Relaxed structures from a DFT study of Si on F's site in CaF2 (Fm-3m)

They can include metastable forms and reference structures, such as a clean host or a free molecule. Learned potentials proposed many of the starting structures, and made any amorphous part.

A periodic cell (Ca20F39Si, charge -1, atomic moments summing to 0.9 μB), relaxed in r2SCAN with forces of up to 0.32 eV/Å left:
60
Lattice="-2.7192 5.4383 8.1575 8.1575 5.4383 2.7192 -8.1575 5.4383 -2.7192" pbc="T T T"
F -4.078 4.045 -1.32
Ca -2.688 2.645 0.024
Ca -5.49 5.42 -0.032
Ca -2.82 8.025 0.037
Ca -0.363 10.45 0.011
Ca 0.016 5.412 0.095
Si 1.182 1.522 0.615
F -4.096 4.036 1.33
F -1.426 3.973 1.434
F -4.137 6.736 1.374
F -1.399 6.69 1.4
F -6.799 6.811 1.42
F 1.345 6.838 1.376
F 4.088 6.803 1.374
F 1.225 9.407 1.386
F -4.13 9.467 1.366
F -1.522 9.26 1.479
F 1.252 4.252 1.576
Ca -2.778 5.372 2.737
Ca 2.715 5.428 2.735
Ca -5.46 8.142 2.782
Ca -2.787 10.804 2.763
Ca 0.008 2.813 2.871
Ca -0.061 8.076 2.891
F 6.565 6.525 3.996
F 1.391 6.725 4.033
F 1.353 9.529 4.014
F -1.361 12.235 4.041
F -1.504 6.668 4.08
F -4.103 6.777 4.066
F 4.028 6.767 4.104
F -9.631 9.545 4.072
F -1.426 9.569 4.113
F -4.014 12.171 4.112
F -1.363 4.093 4.169
F 1.357 4.105 4.24
F -4.075 9.431 4.159
F -6.834 9.521 4.158
Ca 2.704 8.134 5.352
Ca -0.008 10.886 5.404
Ca -2.721 13.537 5.412
Ca 0.015 5.548 5.548
Ca -5.381 10.788 5.503
Ca -2.507 8.134 5.625
F -0.179 7.897 5.697
F 1.606 9.744 6.615
F -4.039 6.673 6.746
F 1.646 6.713 6.828
F 4.112 9.439 6.786
F -6.718 12.213 6.772
F -1.372 12.306 6.789
F 1.306 12.291 6.849
F -4.022 9.44 6.867
F -4.048 12.156 6.858
F -1.253 9.746 6.952
Ca 0.448 8.353 7.851
Ca 2.751 10.955 8.124
Ca -0.053 13.622 8.188
F 3.893 9.311 9.417
F 1.373 9.583 9.503

A periodic cell (Ca20F39Si, charge +3), relaxed in r2SCAN with forces of up to 0.18 eV/Å left:
60
Lattice="-2.7192 5.4383 8.1575 8.1575 5.4383 2.7192 -8.1575 5.4383 -2.7192" pbc="T T T"
F -5.088 6.763 -1.364
Si -5.66 7.925 -0.194
Ca -2.606 2.674 -0.054
Ca -5.307 4.927 0.095
Ca -2.674 8.312 0.137
F -6.815 6.778 0.406
F -1.329 4.21 1.331
F -4.2 6.615 1.289
F 1.396 9.474 1.348
F 1.353 3.09 1.375
F -3.91 3.928 1.437
F 1.352 6.57 1.381
F -1.424 6.877 1.397
F -1.273 9.56 1.421
F -3.978 9.64 1.481
Ca -0.471 2.889 2.846
Ca -2.751 5.504 2.766
Ca 2.853 5.542 2.803
Ca 0.014 8.099 2.755
Ca -5.338 8.285 2.797
Ca -2.615 10.901 2.784
F 1.191 4.003 4.004
F -6.784 9.53 4.045
F -1.324 6.813 4.138
F 1.433 6.764 4.13
F 4.231 6.807 4.079
F 6.976 6.818 4.075
F -4.077 6.865 4.052
F -9.52 9.513 4.101
F -3.995 9.534 4.104
F -1.314 9.503 4.122
F 1.35 9.48 4.13
F -4.007 12.224 4.112
F -1.534 4.189 4.211
F -1.34 12.275 4.186
Ca -5.366 10.797 5.361
Ca -0.016 5.44 5.476
Ca 2.83 8.102 5.467
Ca -2.701 8.158 5.451
Ca -0.076 10.875 5.452
Ca -2.831 13.639 5.522
F 1.448 9.631 6.645
F 1.337 12.295 6.554
F -6.701 9.487 6.737
F -4.034 6.773 6.767
F 1.455 6.779 6.836
F -4.045 9.527 6.784
F 4.05 9.537 6.822
F -4.41 12.287 6.826
F -1.465 12.273 6.815
F -1.339 6.807 6.916
F -1.401 9.621 6.868
Ca 0.128 8.292 7.72
Ca 2.738 10.937 8.091
Ca -2.876 11.015 8.081
Ca 0 13.553 8.089
Ca -2.744 16.244 8.103
F 1.279 9.492 9.347
F 1.373 12.244 9.463
F 3.992 9.551 9.556

A periodic cell (Ca20F39Si, charge +2, atomic moments summing to 0.5 μB), relaxed in r2SCAN with forces of up to 0.14 eV/Å left:
60
Lattice="-2.7192 5.4383 8.1575 8.1575 5.4383 2.7192 -8.1575 5.4383 -2.7192" pbc="T T T"
F -6.197 6.226 -1.832
Si -5.399 7.812 -0.152
Ca -5.422 4.968 -0.052
Ca -2.631 2.698 -0.036
Ca -2.585 8.387 0.06
F -6.69 6.902 0.631
F -1.331 4.194 1.347
F -1.48 6.886 1.348
F -3.987 3.975 1.362
F -4.317 6.622 1.442
F 1.413 9.129 1.378
F -1.204 9.611 1.407
F 1.266 6.388 1.461
F -3.903 9.623 1.477
F 1.552 3.323 1.579
Ca -2.783 5.491 2.739
Ca -0.308 2.912 2.846
Ca 2.833 5.504 2.821
Ca -0.005 8.062 2.758
Ca -5.344 8.296 2.789
Ca -2.571 10.941 2.765
F 1.257 4.108 4.102
F -1.362 6.786 4.055
F 1.432 6.82 4.149
F 4.218 6.812 4.09
F -4.087 6.879 4.089
F 6.994 6.873 4.092
F -9.472 9.519 4.083
F -6.759 9.535 4.06
F -1.325 9.509 4.125
F 1.328 9.533 4.135
F -3.99 9.578 4.082
F -3.975 12.26 4.089
F -1.5 4.179 4.164
F -1.258 12.284 4.184
Ca -2.717 8.176 5.423
Ca -5.346 10.829 5.357
Ca -0.006 5.472 5.465
Ca 2.802 8.148 5.462
Ca -0.061 10.824 5.499
Ca -2.766 13.651 5.488
F 1.359 12.265 6.57
F -1.36 6.867 6.673
F -6.671 9.536 6.719
F 1.39 9.546 6.746
F -4.054 6.802 6.795
F -4.047 9.54 6.775
F 4.047 9.555 6.805
F -4.315 12.316 6.787
F -1.443 12.264 6.832
F 1.469 6.779 6.861
F -1.396 9.586 6.926
Ca 0.055 8.147 7.872
Ca -2.641 5.442 8.102
Ca 2.732 10.944 8.108
Ca -2.868 10.992 8.091
Ca 0.05 13.561 8.057
F 1.374 9.614 9.436
F 4.101 9.594 9.509
F 1.346 12.288 9.476

A periodic cell (Ca39F77Si, charge +4, atomic moments summing to 0.6 μB), relaxed in r2SCAN:
117
Lattice="-8.1575 5.4383 8.1575 -8.1575 -8.1575 5.4383 8.1575 5.4383 8.1575" pbc="T T T"
F -1.379 -1.408 1.361
Ca -2.786 -0.076 2.702
F 1.188 1.167 2.726
F -4.029 -4.017 3.905
F -4.123 -1.386 4.059
F -1.374 -1.379 4.059
F -4.103 1.328 4.063
F -1.379 1.289 4.139
Ca -5.327 -5.338 5.043
Ca -2.703 -2.696 5.37
Ca -5.468 -0.049 5.378
Ca -0.106 -0.114 5.54
Ca -2.791 2.663 5.48
Ca 2.842 2.846 5.79
F 1.359 1.364 6.616
F -4.105 -4.114 6.651
F 1.34 4.151 6.721
F -6.774 -1.672 6.767
F -4.051 -1.364 6.766
F -1.394 -1.402 6.831
F -6.813 1.209 6.77
F -4.108 1.296 6.778
F -1.372 1.335 6.81
F -6.838 3.992 6.784
F -4.114 4.023 6.799
F -1.365 4.03 6.766
F -6.741 -4.974 6.91
F 4.139 4.161 6.921
Si -5.765 -5.79 8.132
Ca -8.744 -5.44 8.145
Ca -5.244 -2.613 8.143
Ca -5.475 2.595 8.079
Ca -0.016 2.699 8.134
Ca -2.669 5.323 8.065
Ca -8.137 -0.092 8.153
Ca -2.713 0.011 8.169
F -6.719 -4.929 9.342
F 1.321 4.098 9.446
F -6.766 -1.626 9.503
F -9.515 -1.374 9.513
F -1.355 -1.354 9.525
F -4.051 -1.345 9.523
F -9.501 1.306 9.495
F -6.813 1.263 9.509
F -1.344 1.347 9.505
F 1.347 1.348 9.461
F -4.097 1.36 9.513
F -6.855 4.009 9.452
F -4.026 4.032 9.451
F -1.36 4.059 9.482
F 4.051 4.075 9.502
F -4.094 -4.091 9.614
F -9.535 -4.026 9.569
Ca -10.853 -0.011 10.814
Ca -2.675 2.649 10.845
Ca 2.684 2.77 10.778
Ca -0.075 5.451 10.83
Ca -2.694 -2.674 10.913
Ca -5.451 0 10.89
Ca -0.021 -0.017 10.864
Ca -8.223 2.638 10.873
Ca -5.43 4.829 10.881
Ca -8.241 -2.641 10.959
F -4.92 6.857 12.076
F -1.353 -1.373 12.238
F -6.832 -1.315 12.234
F -4.109 -1.343 12.219
F -9.538 1.329 12.23
F -1.372 1.334 12.205
F -6.806 1.387 12.238
F -4.109 1.384 12.226
F 1.336 1.402 12.239
F -1.397 4.099 12.2
F 1.303 4.088 12.168
F -1.64 6.822 12.239
F 1.259 6.766 12.215
F -12.186 -1.408 12.279
F -9.539 -1.364 12.26
F -4.02 4.047 12.312
F -6.86 4.064 12.323
Ca -2.787 -0.002 13.53
Ca -0.088 2.771 13.462
Ca -5.47 -2.643 13.632
Ca -8.182 0.03 13.593
Ca -0.028 8.092 13.586
Ca -5.453 2.653 13.688
Ca -2.658 5.343 13.699
F -1.377 -1.439 14.881
F -9.511 1.402 14.947
F -1.382 1.41 14.876
F -4.024 6.774 14.881
F -1.393 9.449 14.914
F -9.809 -1.346 14.956
F -6.905 -1.345 14.953
F -4.095 -1.35 14.962
F -6.815 1.347 14.982
F -4.066 1.335 14.98
F -1.34 4.028 14.959
F -6.817 4.075 15.009
F -4.097 4.069 14.992
F -1.332 6.731 14.972
F -13.105 -1.331 15.076
Ca -0.107 10.737 16.218
Ca -5.477 -0.02 16.334
Ca -10.765 0.189 16.308
Ca -2.789 2.749 16.345
Ca -5.454 5.402 16.332
Ca -2.686 8.114 16.343
Ca -8.131 2.725 16.362
F -4.097 6.781 17.597
F -6.812 1.329 17.694
F -4.076 1.326 17.686
F -9.512 1.39 17.691
F -4.107 4.061 17.718
F -6.787 4.068 17.764
Ca -5.459 2.646 19.046
F -6.799 4.035 20.578

A periodic cell (Ca20F39Si, charge -3), relaxed in r2SCAN with forces of up to 0.17 eV/Å left:
60
Lattice="-2.7192 5.4383 8.1575 8.1575 5.4383 2.7192 -8.1575 5.4383 -2.7192" pbc="T T T"
F -4.053 4.074 -1.307
Ca -5.537 5.554 -0.147
Ca -2.629 2.519 0.044
Ca -2.69 8.085 0.044
Ca -0.137 10.617 0.028
Ca -0.065 5.082 0.323
Si 0.929 2.078 0.751
F 1.475 6.69 1.075
F -4.19 4.131 1.326
F -4.107 6.781 1.31
F -1.466 6.648 1.373
F 4.09 6.796 1.408
F -4.071 9.433 1.39
F 1.344 9.352 1.39
F -6.754 6.853 1.497
F -1.31 9.199 1.466
F -1.679 3.805 1.62
F 0.304 5.165 2.576
Ca 2.701 5.379 2.73
Ca -2.709 10.767 2.681
Ca -2.771 5.367 2.765
Ca 0.007 7.953 2.781
Ca -5.35 8.107 2.827
Ca 0.012 2.95 3.115
F 5.907 5.783 3.195
F -1.378 12.221 3.87
F -4.115 6.651 3.984
F 1.504 6.834 4.032
F -1.318 9.523 4.025
F 1.353 9.563 3.98
F -1.486 6.742 4.121
F -9.448 9.73 4.133
F 4.023 6.84 4.242
F -3.948 9.375 4.173
F -6.694 9.506 4.192
F -3.926 12.077 4.176
F -1.451 4.148 4.339
F 1.529 4.129 4.397
Ca 0.041 10.897 5.346
Ca 2.695 8.239 5.362
Ca -2.714 13.497 5.437
Ca 0.078 5.577 5.482
Ca -5.252 10.747 5.522
Ca -2.403 8.228 5.728
F -0.119 7.933 5.801
F -0.967 12.637 6.432
F -3.864 6.681 6.526
F 1.529 9.725 6.714
F -1.517 10.105 6.684
F 1.737 6.63 6.776
F 4.085 9.381 6.804
F -6.522 12.191 6.765
F -4.112 9.385 6.92
F -3.841 12.09 6.918
F 1.477 12.269 6.928
Ca 0.563 8.129 7.982
Ca 2.793 10.896 8.207
Ca 0.064 13.647 8.158
F 4.053 9.309 9.457
F 1.416 9.552 9.527

A periodic cell (Ca39F77Si, charge -3), relaxed in r2SCAN with forces of up to 0.11 eV/Å left:
117
Lattice="-8.1575 5.4383 8.1575 -8.1575 -8.1575 5.4383 8.1575 5.4383 8.1575" pbc="T T T"
Ca -2.65 0 2.593
F -3.83 -3.92 3.964
F -3.963 -1.282 4.053
F -1.28 -1.342 4.052
F -4.06 1.401 4.079
F -1.417 1.389 4.081
F 1.353 1.394 4.188
Ca -5.074 -5.375 5.198
Ca -2.651 -2.642 5.416
Ca -5.375 0.023 5.391
Ca 0.035 0.006 5.409
Ca -2.764 2.72 5.492
Ca 2.775 2.662 5.49
Si -7.401 -6.189 6.164
F -6.68 -1.329 6.648
F -4.085 -3.985 6.75
F -1.314 -1.328 6.724
F -4.027 -1.336 6.783
F -6.769 1.359 6.787
F -4.062 1.358 6.831
F -1.338 1.364 6.796
F 4.067 4.039 6.775
F -4.084 4.061 6.842
F 1.378 1.335 6.852
F -1.327 4.047 6.879
F 1.388 4.077 6.88
F -7.858 -3.01 7.94
Ca -8.118 -0.142 8.105
Ca -5.521 -2.737 8.165
Ca -2.687 -0.01 8.167
Ca -5.427 2.72 8.163
Ca 0.032 2.708 8.193
Ca -2.644 5.377 8.209
Ca -8.204 -5.209 8.485
F -1.496 -1.499 9.308
F -4.05 -4.111 9.465
F -9.498 -1.364 9.546
F -4.124 -1.367 9.471
F -9.449 1.25 9.47
F -6.746 1.31 9.497
F -4.03 1.375 9.53
F 1.376 1.439 9.529
F -6.81 3.962 9.477
F 4.063 4.036 9.532
F -4.076 4.088 9.541
F 1.385 4.115 9.489
F -6.742 -1.305 9.587
F -1.308 1.305 9.552
F -9.504 3.801 9.62
F -1.326 4.039 9.575
F -9.642 -3.997 9.747
F -6.645 -4.075 9.765
Ca -5.605 5.618 10.677
Ca -2.725 -2.766 10.806
Ca -10.838 -0.019 10.824
Ca -8.098 -2.688 10.902
Ca -5.368 0.012 10.889
Ca -8.082 2.647 10.891
Ca -2.676 2.695 10.928
Ca 2.768 2.752 10.87
Ca 0.053 5.412 10.893
Ca 0.265 0.072 11.12
F -1.214 -1.486 11.835
F -4.044 -1.365 12.142
F 1.518 4.255 12.116
F -11.942 -1.495 12.221
F -9.418 1.334 12.233
F -6.719 1.349 12.241
F -1.326 1.348 12.246
F -4.028 4.045 12.23
F -6.75 4.103 12.191
F -4.092 6.773 12.198
F -1.368 6.753 12.207
F 1.376 6.853 12.219
F -9.395 -1.372 12.261
F -6.711 -1.352 12.27
F -4.001 1.315 12.286
F -1.274 4.029 12.278
F 1.493 1.739 12.373
Ca -2.454 -0.26 13.511
Ca 0.024 8.098 13.534
Ca -5.305 -2.689 13.613
Ca -8.107 -0.022 13.603
Ca -5.393 2.745 13.585
Ca -2.721 5.396 13.563
Ca -0.052 2.467 13.845
F -2.391 -2.503 13.868
F -1.442 9.292 14.773
F -12.095 -1.345 14.905
F -9.553 1.344 14.906
F -6.859 1.367 14.929
F -1.437 4.044 14.928
F -6.789 4.079 14.93
F -1.314 6.701 14.929
F 1.347 9.508 14.87
F -9.444 -1.376 14.967
F -6.751 -1.355 14.964
F -4.083 -1.207 15.032
F -4.105 4.136 14.958
F -4.049 6.764 14.954
F -1.709 1.187 15.087
F -4.241 1.503 15.051
Ca -0.215 10.536 16.226
Ca -10.885 -0.014 16.289
Ca -5.434 0.07 16.326
Ca -8.185 2.702 16.279
Ca -2.731 2.712 16.336
Ca -2.716 8.118 16.299
Ca -5.467 5.406 16.413
F -9.488 1.278 17.6
F -6.945 4.019 17.624
F -4.037 4.043 17.62
F -4.029 6.788 17.621
F -6.802 1.393 17.664
F -4.122 1.379 17.76
Ca -5.424 2.829 19.07
F -5.641 5.15 19.336

A periodic cell (Ca20F39Si, charge -3), relaxed in r2SCAN with forces of up to 0.16 eV/Å left:
60
Lattice="-2.7192 5.4383 8.1575 8.1575 5.4383 2.7192 -8.1575 5.4383 -2.7192" pbc="T T T"
F -4.136 4.125 -1.325
Ca -5.588 5.602 -0.144
Ca -2.719 8.083 0.126
Ca -2.615 2.79 0.225
Si 0.803 2.015 0.736
F -4.104 4.189 1.341
F 1.322 9.377 1.343
F -1.481 9.681 1.3
F -1.321 4.479 1.421
F -4.192 6.795 1.388
F 1.113 6.706 1.48
F -6.833 6.864 1.488
F 4.018 6.921 1.521
F -4.132 9.485 1.465
F 4.283 4.1 1.584
F -1.551 7.042 1.658
Ca 2.693 5.39 2.646
Ca -5.461 8.211 2.763
Ca -0.018 8.219 2.804
Ca -2.737 10.938 2.792
Ca -2.747 5.496 2.856
Ca -0.22 2.754 3.023
F 3.994 6.628 4.033
F -1.324 9.622 3.954
F 1.411 9.57 4.035
F 1.293 4.181 4.121
F -4.162 6.844 4.117
F 1.393 6.835 4.106
F -9.373 9.26 4.121
F -6.782 9.549 4.121
F -1.38 4.18 4.201
F -1.232 6.976 4.226
F -4.048 9.51 4.16
F -4.156 12.196 4.198
F -1.352 12.138 4.311
F 5.725 7.825 5.173
Ca 2.879 8.147 5.351
Ca -2.727 13.551 5.439
Ca -5.434 10.819 5.524
Ca 0.064 10.86 5.484
Ca -0.097 5.489 5.57
Ca -2.779 7.915 5.697
F -2.464 5.692 5.823
F -1.221 9.347 6.459
F 1.607 9.581 6.628
F 1.399 6.837 6.751
F -4.115 9.431 6.814
F 4.082 9.514 6.833
F -1.392 12.177 6.816
F -6.659 12.272 6.798
F 1.394 12.287 6.85
F -4.412 6.664 7.014
F -4.009 12.069 6.967
Ca -2.773 15.999 7.966
Ca 0.411 8.386 8.121
Ca -2.457 10.559 8.084
Ca 2.682 10.892 8.222
Ca -0.026 13.414 8.262
F -0.132 10.608 8.395
F 3.993 9.241 9.461

A periodic cell (Ca39F77Si, charge -1, atomic moments summing to 0.9 μB), relaxed in r2SCAN:
117
Lattice="-8.1575 5.4383 8.1575 -8.1575 -8.1575 5.4383 8.1575 5.4383 8.1575" pbc="T T T"
F -1.416 -1.366 1.374
Ca -2.724 0.027 2.728
F -3.961 -3.863 3.902
F -4.086 -1.286 4.072
F -1.34 -1.339 4.077
F -4.092 1.396 4.089
F -1.399 1.377 4.101
F 1.311 1.328 4.214
Ca -5.39 -5.052 5.066
Ca -2.67 -2.676 5.438
Ca -5.461 0.026 5.427
Ca -0.003 -0.003 5.459
Ca -2.748 2.749 5.472
Ca 2.663 2.72 5.464
F -4.025 -4.08 6.684
F -6.789 -3.934 6.684
F -4.09 -1.366 6.775
F -6.801 -1.307 6.786
F -1.362 -1.342 6.809
F 1.341 1.347 6.845
F -6.822 1.382 6.788
F -4.103 1.369 6.8
F -1.386 1.362 6.794
F -6.831 4.12 6.788
F -4.114 4.116 6.844
F -1.415 4.097 6.829
F 1.321 4.084 6.792
F 4.042 4.069 6.79
Ca -5.444 -2.763 8.122
Ca -2.751 -0.016 8.147
Ca -0.026 2.722 8.137
Ca -8.184 -5.442 8.176
Ca -8.145 -0.008 8.162
Ca -5.494 2.696 8.163
Ca 8.108 5.409 8.161
Ca -2.836 5.431 8.33
F -9.552 -4.066 9.544
F -6.836 -4.081 9.502
F -4.112 -4.125 9.478
F -9.513 -1.357 9.507
F -6.803 -1.408 9.504
F -4.093 -1.422 9.495
F -1.392 -1.378 9.506
F -6.804 1.278 9.534
F -4.079 1.254 9.52
F -1.378 1.335 9.493
F -9.509 1.362 9.514
F 1.349 1.387 9.487
F -6.893 3.911 9.5
F -1.338 4.007 9.489
F 1.321 4.127 9.48
F 4.069 4.124 9.483
F -4.166 3.813 9.567
F -2.991 5.68 10.646
Ca -2.746 -2.76 10.85
Ca -0.04 0.007 10.825
Ca 2.695 2.845 10.781
Ca -0.121 5.482 10.848
Ca -8.191 -2.723 10.894
Ca -10.83 0.011 10.854
Ca -5.436 -0.045 10.865
Ca -8.158 2.703 10.886
Ca -2.684 2.687 10.884
Ca -5.146 5.121 11.25
F 1.376 -1.215 12.08
F 1.278 1.546 12.075
F -9.517 -1.359 12.213
F -6.804 -1.368 12.226
F -4.076 -1.4 12.23
F -1.373 -1.384 12.214
F -6.777 1.328 12.244
F -4.092 1.269 12.244
F -1.369 1.337 12.243
F -9.496 1.366 12.243
F 1.356 4.162 12.202
F 1.336 6.827 12.233
F -12.179 -1.23 12.259
F -6.772 3.974 12.332
F -1.316 4.072 12.252
F -1.329 6.842 12.31
F -3.91 3.818 12.507
F -4.137 6.785 12.501
Ca -5.465 -2.695 13.583
Ca -8.16 0.011 13.575
Ca -2.715 -0.021 13.595
Ca -0.027 2.767 13.584
Ca -2.672 5.442 13.635
Ca -0.009 8.186 13.598
Ca -5.441 2.621 13.693
Si -14.218 -1.394 14.94
F -9.481 -1.249 14.851
F -1.406 9.496 14.944
F -6.806 -1.351 14.957
F -4.111 -1.353 14.96
F -1.416 -1.361 14.958
F -6.81 1.328 14.993
F -4.066 1.324 14.998
F -9.52 1.384 14.953
F -1.368 1.37 14.965
F -6.808 4.051 14.97
F -4.094 4.067 15.044
F -1.361 4.077 14.98
F -4.08 6.785 15.033
F -1.352 6.797 14.989
Ca -10.979 -0.155 16.325
Ca -5.459 -0.008 16.347
Ca -8.188 2.695 16.325
Ca -2.73 2.716 16.339
Ca -5.449 5.434 16.333
Ca -2.738 8.15 16.318
F -6.823 4.081 17.634
F -9.559 1.335 17.657
F -6.806 1.385 17.695
F -4.106 1.384 17.71
F -4.076 4.093 17.721
F -4.098 6.813 17.669
Ca -5.445 2.766 19.08

A periodic cell (Ca20F39Si, charge +1), relaxed in r2SCAN:
60
Lattice="-2.7192 5.4383 8.1575 8.1575 5.4383 2.7192 -8.1575 5.4383 -2.7192" pbc="T T T"
F -4.134 4.14 -1.157
Ca -2.712 2.705 0.024
Ca -0.074 5.488 -0.003
Ca -2.752 8.153 -0.004
Ca -5.473 5.284 0.388
F 1.292 4.072 1.338
F 4.042 4.113 1.348
F -6.854 6.802 1.297
F -4.077 6.762 1.337
F -4.094 9.508 1.32
F -1.394 9.482 1.343
F -1.382 4.09 1.36
F -1.405 6.802 1.382
F 1.332 6.804 1.353
F 1.315 9.514 1.437
F -4.038 4.002 1.499
Ca -0.048 2.778 2.743
Ca 2.697 5.472 2.721
Ca -5.424 8.15 2.664
Ca -2.719 10.861 2.689
Ca -2.698 5.429 2.778
Ca -0.038 8.109 2.751
F 1.348 4.079 4.043
F -4.093 6.802 4.047
F -6.692 9.442 3.977
F -9.663 9.496 4.035
F -4.041 9.491 4.028
F -1.371 9.524 4.048
F -1.416 12.261 4.041
F -1.367 4.078 4.101
F -1.361 6.783 4.139
F 1.366 6.769 4.113
F 4.104 6.78 4.068
F 6.903 6.794 4.069
F -4.117 12.188 4.057
F 1.275 9.43 4.179
Ca -2.75 8.167 5.406
Ca -5.394 10.79 5.367
Ca -0.082 10.955 5.405
Ca -2.787 13.575 5.416
Ca 0.006 5.411 5.487
Ca 2.72 8.124 5.477
Si -8.263 11.261 5.848
F -1.461 9.635 6.719
F 1.367 9.665 6.729
F -6.825 12.185 6.686
F 1.322 12.274 6.747
F -4.108 6.796 6.775
F -1.399 6.892 6.848
F 1.296 6.984 6.829
F -4.128 9.491 6.784
F 4.05 9.518 6.83
F -4.157 12.219 6.783
F -1.408 12.277 6.798
Ca -0.037 8.544 8.021
Ca 2.691 10.939 8.125
Ca -0.017 13.635 8.124
F 3.962 9.489 9.485
F 1.338 12.291 9.494
Ca 5.259 10.798 10.804

A periodic cell (Ca20F39Si, charge +3), relaxed in r2SCAN with forces of up to 0.13 eV/Å left:
60
Lattice="-2.7192 5.4383 8.1575 8.1575 5.4383 2.7192 -8.1575 5.4383 -2.7192" pbc="T T T"
F -4.264 6.766 -1.373
Ca -2.903 2.735 -0.254
Ca -2.841 8.128 0.01
Ca -5.369 5.338 0.058
Si 0.019 2.687 0.438
F -3.863 4.077 1.304
F 3.96 4.103 1.344
F 1.322 6.604 1.323
F -6.739 6.72 1.332
F 1.321 9.549 1.33
F -0.939 3.818 1.432
F -1.398 6.727 1.357
F -4.105 6.773 1.397
F -4.106 9.494 1.391
F -1.414 9.497 1.358
F -0.448 1.366 1.46
F 1.365 2.987 1.456
Ca 0.001 8.116 2.736
Ca -2.765 5.538 2.812
Ca 2.817 5.498 2.788
Ca -5.403 8.138 2.783
Ca -2.764 10.724 2.81
Ca -0.026 2.742 3.359
F 1.439 6.813 4.035
F 4.376 6.774 4.027
F -9.548 9.423 3.959
F -6.839 9.491 4.04
F 1.412 9.472 4.031
F -4.098 12.18 4.012
F -1.446 4.172 4.125
F 1.422 4.164 4.104
F -1.445 12.143 4.073
F -4.077 6.82 4.176
F -1.347 6.828 4.211
F -4.09 9.465 4.156
F -1.348 9.457 4.155
Ca 2.839 8.145 5.338
Ca 0.028 10.813 5.424
Ca -5.512 10.866 5.368
Ca -2.852 13.563 5.363
Ca 0.023 5.481 5.478
Ca -2.737 8.163 5.522
F 1.454 6.798 6.676
F -6.904 9.518 6.701
F 1.479 9.528 6.663
F 4.073 9.528 6.737
F 1.319 12.224 6.742
F -4.242 12.279 6.731
F -1.412 12.261 6.679
F -4.192 9.624 6.806
F -4.176 6.643 6.886
F -1.244 9.6 6.968
F -1.242 6.65 7.178
Ca 0.326 8.183 7.964
Ca -2.809 11.11 7.967
Ca -2.803 15.957 7.98
Ca 2.673 10.868 8.103
Ca -0.056 13.558 8.077
F 3.924 9.402 9.432
F 1.269 12.225 9.431

A periodic cell (Ca39F77Si, charge +3), relaxed in r2SCAN:
117
Lattice="-8.1575 5.4383 8.1575 -8.1575 -8.1575 5.4383 8.1575 5.4383 8.1575" pbc="T T T"
F -1.39 -1.282 1.345
Ca -2.777 -0.092 2.802
F -3.951 -4.025 3.991
F -4.087 -1.386 4.108
F -1.343 -1.355 4.102
F -4.083 1.345 4.07
F -1.435 1.298 4.148
F 1.426 1.297 4.099
Ca -5.098 -5.414 5.24
Ca -5.418 -0.015 5.431
Ca -2.675 -2.697 5.465
Ca 0.011 -0.074 5.534
Ca -2.796 2.713 5.511
Ca 2.796 2.713 5.497
F -6.785 3.931 6.722
F -4.155 -4.047 6.773
F -6.792 -1.626 6.751
F -4.055 -1.336 6.815
F -6.797 1.236 6.775
F -4.092 1.348 6.806
F -1.354 1.365 6.806
F 1.365 1.363 6.807
F -4.09 4.078 6.823
F -1.349 4.08 6.781
F 1.365 4.08 6.762
F 4.097 4.077 6.814
F -8.601 -6.781 6.919
F -6.78 -5.172 6.916
F -1.346 -1.371 6.86
Ca -8.156 -0.018 8.134
Ca -5.426 2.69 8.148
Ca -2.689 5.425 8.136
Ca -5.327 -2.637 8.227
Ca -2.693 0.013 8.18
Ca 0.007 2.726 8.155
Ca -8.177 -5.415 8.834
F -4.072 -4.095 9.506
F -6.733 -3.977 9.546
F -9.502 -1.333 9.481
F -6.789 -1.317 9.48
F -4.047 -1.335 9.531
F -9.483 1.407 9.488
F -6.822 1.435 9.49
F -4.08 1.367 9.492
F -4.085 4.086 9.509
F -1.353 4.087 9.474
F 1.37 4.087 9.474
F 4.082 4.089 9.521
F -6.785 4.249 9.512
F -9.6 -3.988 9.596
F -1.343 -1.352 9.602
F -1.345 1.361 9.555
F 1.34 1.357 9.594
Ca -2.735 -2.769 10.842
Ca -10.794 0.035 10.821
Ca -5.5 0.044 10.825
Ca 2.746 2.75 10.833
Ca -2.746 2.761 10.804
Ca 0.011 5.501 10.777
Ca -8.15 -2.623 10.94
Ca -0.031 0.023 10.905
Ca -8.149 2.745 10.895
Ca -5.339 5.353 10.963
F -12.124 -1.384 12.147
F -1.391 4.174 12.132
F 1.374 4.156 12.145
F -4.158 -1.371 12.154
F -9.495 -1.32 12.236
F -6.794 -1.325 12.237
F -9.482 1.386 12.234
F -6.805 1.39 12.233
F -4.168 1.406 12.159
F -4.064 6.792 12.238
F -1.367 6.791 12.19
F 1.386 6.789 12.189
F -1.467 1.462 12.252
F -6.784 4.081 12.272
F -4.057 4.05 12.267
F -1.456 -1.504 12.353
F 1.486 1.447 12.37
F -14.815 -1.514 12.587
Ca -2.962 0.026 13.362
Ca -0.039 2.964 13.357
Ca 0.005 8.056 13.513
Ca -5.433 -2.734 13.57
Ca -8.139 0.04 13.598
Ca -5.451 2.734 13.627
Ca -2.735 5.441 13.596
Si 0.016 -0.021 14.05
F -12.364 -1.373 14.933
F -3.825 -1.359 14.923
F -9.547 -1.333 14.918
F -6.707 -1.336 14.921
F -3.917 1.37 14.917
F -1.375 3.935 14.901
F -1.357 6.706 14.94
F -1.397 9.36 14.863
F -9.524 1.365 14.963
F -6.743 1.362 14.973
F -6.797 4.064 15.039
F -4.097 4.094 14.98
F -4.078 6.781 14.967
F -0.939 1.08 15.052
Ca -0.036 10.536 16.122
Ca -10.877 -0.005 16.308
Ca -5.397 -0.002 16.311
Ca -2.739 8.115 16.309
Ca -8.148 2.698 16.369
Ca -2.791 2.8 16.376
Ca -5.459 5.444 16.36
F -9.518 1.342 17.657
F -6.776 1.345 17.664
F -4.081 1.356 17.671
F -4.097 4.093 17.685
F -4.08 6.799 17.661
F -6.81 4.085 17.846
Ca -5.413 2.674 19.036
